orthorhombic BeCdSeTe [Pmm2] by r2SCAN meta-GGA -> crystallographic density Dx 5.354 g/cm³, mean nearest-neighbour (NN) spacing 2.446 Å, a-axis lattice constant 4.054 Å, lattice parameter b 4.140 Å, unit-cell parameter c 6.062 Å, average nearest-neighbor distance at the 4-coordinate Be site 2.401 Å
monoclinic bismuth triselenide (Bi2Se3) [P2_1/m], -4.5% equibiaxial strain in (100), other strain components zero by r2SCAN meta-GGA -> softest optical mode frequency at q = 0 (negative if unstable) 37.79 1/cm
tetragonal IrV8 [I4/mmm] by optB88-vdW (remark: doubtful: it includes the strain energy of another functional's geometry) -> formation enthalpy -0.2 eV atom⁻¹
tetragonal Al4NP2Sb [P-4m2], -1.6% isotropic strain within the (110) plane by MACE-MPA-0 (machine-learned potential) (remark: without LO-TO splitting) -> highest optical phonon frequency at Γ 491 1/cm
monoclinic NiMg2N2 [C2/m] by r²SCAN+rVV10 -> density of electronic states g(E) within roughly 0.2 eV on either side of the Fermi level 0.145 states/eV per atom
tetragonal HgAg3Ti4 [I4/mmm] by DFT (PBEsol) -> computed VBM–CBM gap 0.0 eV
orthorhombic RuLa2C [Immm] by optB88-vdW -> formation enthalpy -0.2 eV atom⁻¹
tetragonal AgLi2AsS4 [I-42m] by r2SCAN meta-GGA -> softest optical mode frequency at q = 0 (negative if unstable) 51.58 1/cm, ε∞ (isotropic average) 5.342, n∞ (orientational average) 2.311, birefringence Δn (ne − no) -0.163
orthorhombic ordered Hf0.25Zr0.75Pd2 [Immm] by OFR2 -> density of electronic states g(E) within roughly 0.4 eV on either side of the Fermi level 0.543 states/eV per atom
orthorhombic AlGaInSb3 [Cmc2_1] by DFT (PBEsol) -> bulk modulus B 49 GPa
Ga2Al2BSb5 [R3m] by PET-OMAD-S (machine-learned potential) (remark: without LO-TO splitting) -> highest optical phonon frequency at Γ 530 1/cm
trigonal Sn3GeS2Se6 [P3m1], +1.6% isotropic strain within the (0001) plane by rVV10 -> strain energy Es 3.508 meV atom⁻¹, ⟨σ∥⟩ (tension positive) 1.146 GPa
OsCu5 [Cmmm] by HSE06 hybrid DFT -> volume 12 Å3/atom
monoclinic iodine dioxide fluoride (IO2F) [Cc] by rVV10 -> a-axis lattice constant 8.478 Å, lattice parameter b 5.495 Å, unit-cell parameter c 5.810 Å, crystallographic density Dx 4.644 g/cm³, mean nearest-neighbour (NN) spacing 1.886 Å, conventional-cell β 109.9 deg
monoclinic ordered Sr1.5Ca0.5Bi3 [C2] by DFT (PBEsol) -> bulk modulus B 39 GPa
orthorhombic strontium monoaluminate (SrAl2O4) [Pnma] by DFT (PBEsol) (remark: without LO-TO splitting) -> highest optical phonon frequency at Γ 749 1/cm
tetragonal PtRuSc2 [P4/mmm], +1% isotropic strain within the (100) plane by r2SCAN meta-GGA -> softest optical mode frequency at q = 0 (negative if unstable) 122.7 1/cm
orthorhombic PdNb3 [Cmmm] by SevenNet-l3i5 (machine-learned potential) -> volume 17 Å3/atom
AgCu2Pt [I-4m2] by r2SCAN meta-GGA -> intrinsic resistivity at 300 K 3 micro-ohm cm
monoclinic BiPbZnSb [Cc] by r2SCAN meta-GGA -> volume 34 Å3/atom
rhombohedral NbYb6O12 [R-3] by optB88-vdW (remark: 4f levels left out) -> computed VBM–CBM gap 0.0 eV
tetragonal magnesium sulphide (MgS) [P4_2/mnm], +1% isotropic strain within the (110) plane by DFT (PBEsol) -> volume 24 Å3/atom; vs experiment: unstrained MgS (Fm-3m): volume = 17.61 Å³/atom (diffraction)
Ta2O5 [Pmmn], +2% uniaxial strain along [001] by PET-MAD-S 1.6 (machine-learned potential) -> volume 14 Å3/atom; vs experiment: unstrained Ta2O5 (Pmmm): volume = 12.73 Å³/atom (diffraction)
BeZnGe2Sb3P [P1], on the lattice of BeZnSi2Sb3P by GW (G0W0 from r²SCAN) -> computed VBM–CBM gap 0.7 eV